Simulation summary

compound	symmetry	case	theory	remark	result	measured
CoCu2In2Ni3	Fmmm	-	r²SCAN+rVV10	-	volume 12.9 Å³ per atom	-
AlCaIr2Nb	I-4m2	-	r2SCAN meta-GGA	-	density of states within about 0.2 eV of the Fermi level 0.753 states/eV per atom; Drude plasma energy (mean over directions) 3.514 eV; Drude plasma energy (in the basal plane) 3.399 eV; Drude plasma energy (along c) 3.732 eV; resistivity times mean free path, ρλ (mean over directions) 14.81 10⁻¹⁶ Ω m²; resistivity times mean free path, ρλ (in the basal plane) 15.93 10⁻¹⁶ Ω m²	-
Nb2S3Se	Cm	-	r²SCAN+D3(BJ)-ATM	doubtful: the cell and its end members may not have kept one structure	energy of mixing from NbSe2 and NbS2 in the R3m structure -5.460 meV/atom	-
CFO3RbSr	P-6m2	-	r2SCAN meta-GGA	-	calculated band gap 4.76 eV	-
CoRuScZr	P4mm	-	DFT (PBEsol)	-	volume 15.8 Å³ per atom	-
PdCo8	I4/mmm	+3% biaxial strain in the (001) plane	r2SCAN meta-GGA	-	net moment 1.71 μB per atom	-
antiperovskite NSbSr3	Pm-3m	-3% biaxial strain in the (001) plane	HSE12s	-	calculated smallest direct gap 0.698 eV	unstrained NSbSr3 (Pm-3m): band gap = 1.15 eV (powder, diffuse reflectance)
strontium peroxide	Pna21	-	DFT (PBEsol)	-	calculated band gap 3.38 eV	-
GeY5	C2/m	-	DFT (PBEsol)	-	density 4.894 g/cm³; mean distance to the nearest neighbour 3.180 Å; lattice constant a 6.377 Å; lattice constant b 3.566 Å; lattice constant c 15.59 Å; β of the conventional cell 98.17 °	-
FeGa2Te4	P-42m	-	HSE06 hybrid DFT	not the ground state	lowest optical phonon at the zone centre (negative if imaginary) 57.06 cm⁻¹	-
MAX-phase AlNTi2	-	-1% uniaxial strain along [1-100]	HSE06 hybrid DFT	-	density of states within about 0.2 eV of the Fermi level 0.350 states/eV per atom; energy relative to the unstrained cell 1.355 meV/atom; uniaxial stress, positive in tension -3.351 GPa	-
10H-SiC	P3m1	at 12 GPa	DFT (PBEsol)	without LO-TO splitting	top optical phonon 993 cm⁻¹	SiC (3-layer polytype, F-43m) at ambient pressure: highest zone-centre phonon = 795 cm⁻¹ (Raman)
BCa2Ir	R3m	-	mBEEF	doubtful: it includes the strain energy of another functional's geometry	energy of formation -0.32 eV per atom	-
Cd3Pb2STe4	R3m	on the lattice of Cd3Hg2STe4	PET-OMAD-S (machine-learned potential)	-	lowest optical phonon at the zone centre (negative if imaginary) -28.09 cm⁻¹	-
LaAu2ZnSi2	P-3m1	-	SevenNet-0 (machine-learned potential)	without LO-TO splitting	top optical phonon 264 cm⁻¹	-
zinc tin phosphide	P-4m2	-1% biaxial strain in the (001) plane	HSEsol	-	calculated band gap 1.26 eV	unstrained ZnSnP2 (chalcopyrite, I-42d): band gap = 1.64 eV (photoelectrochemical measurement)